DFT results

Compound & Symmetry & System & Method & Remark & Highest zone-center phonon frequency [cm-1] & experiment \\
\hline
HfTiCN & P4/mmm, #123 & (001) in-plane biaxial strain of +0.75% & MACE-MPA-0 (machine-learned potential) & without LO-TO splitting & 558 & - \\
Cs2AgSbCl6 double perovskite & Fm-3m & -1% biaxial strain in the (110) plane & DFT-PBEsol & without LO-TO splitting & 274 & unstrained Cs2AgSbCl6 (Fm-3m): highest zone-centre phonon 288 cm⁻¹ (powder, Raman) \\
BiRbTe2 & P6_3/mmc, #194 & - & DFT-PBEsol & without LO-TO splitting & 137 & - \\
Mg2GeSiN4 & I-4, #82 & pressure: 5 GPa & DFT-PBEsol & without LO-TO splitting & 831 & - \\
AgPtLa2Ge2 & P-6m2, #187 & - & PET-OMAD-S (machine-learned potential) & without LO-TO splitting & 198 & - \\
AlInN2 & Pmn2_1, #31 & pressure: 1.5 GPa & MACE-MPA-0 (machine-learned potential) & without LO-TO splitting & 713 & - \\
Rb3NbO8 & I-42m & - & DFT-PBE & without LO-TO splitting & 882 & highest zone-centre phonon 838 cm⁻¹ (powder, Raman) \\
4H-ZnS & - & (0001) in-plane biaxial strain of -0.75% & PET-OMat-S (machine-learned potential) & without LO-TO splitting & 330 & unstrained ZnS (F-43m): highest zone-centre phonon 277 cm⁻¹ (Raman scattering at room temperature) \\
PbRbI2Br & P4/mmm, #123 & pressure: 3 GPa & DFT-PBEsol & without LO-TO splitting & 160 & - \\
SnSi3 & R-3m, #166 & same cell size and shape as GeSi3 & DFT (LDA) & without LO-TO splitting & 560 & - \\
AgNaClBr & R3m, #160 & - & PBE+D3 & without LO-TO splitting & 175 & - \\
WTaC2 & P4/mmm, #123 & - & SevenNet-l3i5 (machine-learned potential) & without LO-TO splitting & 441 & - \\